CaCd$_2$ZnTe$_4$ in R3m was studied in PBE0, where its calculated band gap equals 2.44 eV. NaLuPo$_2$ in R$\bar{3}$m (+1.6% uniaxial strain along [11-20]) was studied in PBEsol, where its calculated band gap equals 0.86 eV. Within PBEsol, CaZrF6 in Cmme is found to have a calculated band gap of 6.45 eV. Cs2HgS2 in I4/mmm was studied in HSE06, where its calculated band gap equals 3.11 eV. Within PBEsol, HgIn$_2$Se$_4$ in P$\bar{4}$2m is found to have a calculated band gap of 0.62 eV. As measured, HgIn2Se4 (I-4) has a band gap of 1.45 eV. ordered Zn$_{0.5}$Cd$_{0.25}$Hg$_{0.25}$S$_{0.75}$Se$_{0.25}$ in Pm was studied in HSE06, where its calculated band gap equals 1.53 eV. Ti$_2$RhAl$_5$ in Cmmm was studied in HSE06, where its calculated band gap equals 0.00 eV. Ag$_2$CdSnTe$_4$ in I$\bar{4}$2m was studied in HSE06, where its calculated band gap equals 0.61 eV. Within HSE06, ZnSiN2 in R3m is found to have a calculated band gap of 2.04 eV. Within HSE06, ordered Al$_{0.75}$In$_{0.25}$P$_{0.5}$As$_{0.5}$ in Pmm2 is found to have a calculated band gap of 2.01 eV. CaCN$_2$ in P6$_3$/mmc was studied in HSE06, where its calculated band gap equals 4.81 eV. RbKAuAs in P2$_1$/m (-2.25% biaxial strain in the (010) plane, other dimensions held) was studied in MS2, where its calculated band gap equals 1.10 eV. ordered Ga$_{0.5}$In$_{0.5}$AlO$_3$ in P$\bar{3}$m1 was studied in r2SCAN, where its calculated band gap equals 3.43 eV. CdInPSe in R3m (-4.5% uniaxial strain along [0001]) was studied in SCAN0, where its calculated band gap equals 1.93 eV. TeF$_6$ in Im$\bar{3}$m (at 8 GPa) was studied in EV93, where its calculated band gap equals 5.45 eV. Within RS-DDH, K$_2$PdClBr$_3$ in Amm2 is found to have a calculated band gap of 4.24 eV. AgSnF3 in P1 was studied in HSE06, where its calculated band gap equals 2.73 eV. Within HSE06, ZrSi7 in Fm-3m is found to have a calculated band gap of 0.00 eV. AlNb$_2$C$_2$ in Immm (on the lattice of ZrNb2C2) was studied in HSEsol+SOC, where its calculated band gap equals 0.00 eV. Within HSE06, PtS in P4$_2$/m (-4.5% uniaxial strain along [110]) is found to have a calculated band gap of 1.08 eV. Measurements on unstrained PtS (P42/mmc) find a band gap of 0.64 eV (thermal gap). Within TASK, InSe in I4/mmm is found to have a calculated band gap of 0.18 eV. In the lab, InSe (phase not stated) shows a band gap of 1.2 eV (direct, bulk). Hf$_2$CoN in Cmcm was studied in PBEsol, where its calculated band gap equals 0.00 eV. Be$_3$ZnSe$_4$ in P$\bar{4}$3m (+1% biaxial strain in the (110) plane) was studied in M05-2X, where its calculated band gap equals 5.64 eV. ordered Zr$_{0.5}$Ti$_{0.5}$GeO$_4$ in Immm (at 5 GPa) was studied in LDA, where its calculated band gap equals 1.39 eV. Within HSE06, MgScPt in I4mm (on the lattice of MgScNi) is found to have a calculated band gap of 0.00 eV. Within HSE06, HfO$_2$ in Pca2$_1$ (at 5 GPa) is found to have a calculated band gap of 6.11 eV. In the lab, HfO2 (phase not stated) at ambient pressure shows a band gap of 5.68 eV. Within MN12-SX, MnFeAl2 in P4/mmm (+2% biaxial strain in the (100) plane) is found to have a calculated band gap of 0.00 eV. B1 ZnO was studied in HSE06, where its calculated band gap equals 2.52 eV. Measurements on ZnO (P63mc) find a band gap of 3.4 eV (0 K). Within r2SCAN0, ordered Zn$_{0.4}$Hg$_{0.6}$Te in I$\bar{4}$m2 is found to have a calculated band gap of 1.47 eV. ordered Cd$_{0.5}$Zn$_{0.5}$GeBi$_2$ in I$\bar{4}$ (-3% biaxial strain in the (001) plane) was studied in rMS-RPBEl, where its calculated band gap equals 0.00 eV. Within DSH, InAl$_2$P$_3$ in I$\bar{4}$m2 (+1% uniaxial strain along [001]) is found to have a calculated band gap of 2.32 eV. SrMgSb in I4/mmm (at 2 GPa) was studied in PBEsol, where its calculated band gap equals 0.00 eV.